DFT results

PET-OMAD-S (machine-learned potential) run on NbMo in Imm2 finished: average volume per atom = 16.3 Å^3/atom
PET-OMAD-S (machine-learned potential) run on Hf6SnSi in Pm-3 finished: average volume per atom = 20.0 Å^3/atom
DFT-PBEsol run on Nb5Sb in Cmmm finished: average volume per atom = 17.9 Å^3/atom
DFT-HSE06 run on tetragonal Au5Zn3 in P4/mmm, No. 123 finished: average volume per atom = 16.3 Å^3/atom
MACE-MPA-0 (machine-learned potential) run on trigonal W2Ru in P-3m1, No. 164 finished: average volume per atom = 15.3 Å^3/atom
r²SCAN+D3(BJ)-ATM run on orthorhombic La4PtO8 in Cmmm, No. 65, under an applied pressure of 1.5 GPa finished: average volume per atom = 14.2 Å^3/atom
DFT-PBEsol run on monoclinic Li2GeSe3 in Cc, No. 9 finished: average volume per atom = 23.3 Å^3/atom
PET-MAD-S 1.6 (machine-learned potential) run on Fr9Bi2Sb in Immm, -1.5% biaxial strain in the (010) plane (remark: doubtful: it relaxed to a cell whose proportions differ from the given one's by over 8%) finished: average volume per atom = 58.5 Å^3/atom
DFT (LDA) run on orthorhombic CTe2 (carbon ditelluride) in Cmce, No. 64, under an applied pressure of 3 GPa finished: average volume per atom = 22.5 Å^3/atom
DFT-r2SCAN run on IrGa in Pnma finished: average volume per atom = 15.1 Å^3/atom [experiment: IrGa (Pm-3m): volume = 13.55 Å³/atom (diffraction)]
MACE-MPA-0+D3(BJ) (machine-learned potential) run on orthorhombic CdHg3Se3Te in Amm2, No. 38 finished: average volume per atom = 30.9 Å^3/atom
DFT-r2SCAN run on tetragonal MgZrIn in P4/nmm, No. 129 finished: average volume per atom = 22.6 Å^3/atom
DFT-HSE06 run on tetragonal CdPb4S5 in I4/mmm, No. 139, +1% [100] uniaxial strain finished: average volume per atom = 25.8 Å^3/atom
Stillinger-Weber (force field) run on tetragonal ordered Cd0.4Zn0.6Te in I-4m2, No. 119 finished: average volume per atom = 30.5 Å^3/atom
DFT-r2SCAN run on monoclinic Sc3S4 in C2/m, No. 12 finished: average volume per atom = 20.2 Å^3/atom
PET-MAD-S 1.6 (machine-learned potential) run on tetragonal ZnAl2SiN4 in I-42m, No. 121 finished: average volume per atom = 10.3 Å^3/atom